DFT results

rock-salt zinc(II) oxide, -1.5% uniaxial strain along [111]
functional: r2SCAN
volume per atom: 9.7 Å³ per atom
measured: unstrained ZnO (P63mc): volume = 11.80 Å³/atom (diffraction)

rhombohedral Cs₂Rb₂HgSb₂ [No. 166], +1% biaxial strain in the (0001) plane
functional: HSE06
unit cell dimension a: 6.467 Å
c: 31.54 Å
mass density: 3.841 g/cm^3
average nearest-neighbour interatomic distance: 3.358 Å
shortest Sb–neighbor distance in the first coordination shell: 2.670 Å
longest center-to-vertex distance in the Sb coordination polyhedron: 2.670 Å

tetragonal magnesium germanide [No. 129]
functional: optB88-vdW
remark: doubtful: it includes the strain energy of another functional's geometry
ΔE relative to Fm3̄m: 100.9 meV per atom

triclinic KHSO₃ [No. 2]
functional: LDA
formation energy from the elements: -1.78 eV atom⁻¹

orthorhombic CaPdAgSn₂ [No. 22], I-4m2 order
functional: r2SCAN
volume per atom: 23.7 Å³ per atom

monoclinic tantalum diarsenide [No. 12], -2% biaxial strain in the (001) plane
functional: r2SCAN
longest center-to-vertex distance in the Ta coordination polyhedron: 3.354 Å
strain component in the direction normal to (001): 1.173 %

C5H4N2Se2 [P21/m], +2% biaxial strain in the (010) plane, other dimensions held
functional: rVV10
strain energy: 1.724 meV per atom
mean biaxial stress (tension positive): 1.080 GPa

rhombohedral Ta₆C₃N [No. 146]
functional: MS2
near-Fermi-level density of states (DOS, window half-width ≈ 0.2 eV): 0.458 states/eV per atom

orthorhombic FeAg₃F₇ [No. 65]
functional: r2SCAN
theoretical bandgap energy: 0.00 eV

tetragonal NaCd₂InSe₄ [No. 121], on the lattice of AgCd2InSe4
functional: PBEsol
Hill shear modulus: 7.39 GPa
aggregate Young's modulus Y (VRH): 21.16 GPa
second-order elastic constant C11: 56.69 GPa
second-order elastic constant C12: 49.40 GPa
second-order elastic constant C13: 47.93 GPa

BaPdZn3 [Pm-3m], at 2 GPa
functional: r2SCAN
near-Fermi-level density of states (DOS, window half-width ≈ 0.2 eV): 0.447 states/eV per atom

monoclinic Pb₉Sb₈S₂₁ [No. 15]
functional: r2SCAN
formation energy from the elements: -0.51 eV atom⁻¹

tetragonal CrCo₂PtN [No. 123]
functional: PBEsol
formation energy from the elements: -0.20 eV atom⁻¹

monoclinic C₂H₉N₄O₄As [No. 9], at 1.5 GPa
functional: r2SCAN+D3(BJ)
volume per atom: 8.4 Å³ per atom

orthorhombic GaVSe₄ [No. 30]
functional: r2SCAN
near-Fermi-level density of states (DOS, window half-width ≈ 0.4 eV): 0.534 states/eV per atom
Hill shear modulus: 29.43 GPa
aggregate Young's modulus Y (VRH): 77.90 GPa
VRH Poisson's ratio: 0.323
polycrystalline P-wave velocity: 4.422 km/s
polycrystalline shear wave velocity: 2.260 km/s

hexagonal Cs₂AgAuTe₂ [No. 187]
functional: LDA+SOC
second-order elastic constant C44: 13.78 GPa
VRH Poisson's ratio: 0.307
polycrystalline P-wave velocity: 2.846 km/s
polycrystalline shear wave velocity: 1.502 km/s
elastic-constant Debye temperature TD: 154.3 K